First-principles data

crystal, space group, method, average volume per atom [Å3/atom], measured
Tl3PS4, P-421c, r2SCAN+rVV10, 26.8, Tl3PS4 (Pnma): volume = 26.53 Å³/atom (diffraction)
MnRe2O8, C2/m, r2SCAN+U+rVV10, 14.5, -
monoclinic CaGa4, "C2/m, No. 12", r²SCAN, 19.9, -
TaIr2, Cmcm, r²SCAN, 15.3, -
orthorhombic EuSO4, "Pnma, No. 62", r²SCAN, 12.8, -
CrAsO4, Pnma, r2SCAN+U, 11.2, -
rhombohedral Ba2Gd2O5, "R-3m, No. 166", r²SCAN, 17.1, -
monoclinic CdB2O4, "C2, No. 5", HSE06, 10.9, -
orthorhombic Rb2Be5F12, "C222, No. 21", r2SCAN+rVV10, 14.5, -
trigonal Rb2NaScAs2O6, "P-3m1, No. 164", r²SCAN, 15.9, -
tetragonal Mn3FeTe4, "I-42m, No. 121", r2SCAN+rVV10, 30.1, -
rhombohedral CaHgO2, "R-3m, No. 166", r2SCANh, 17.2, -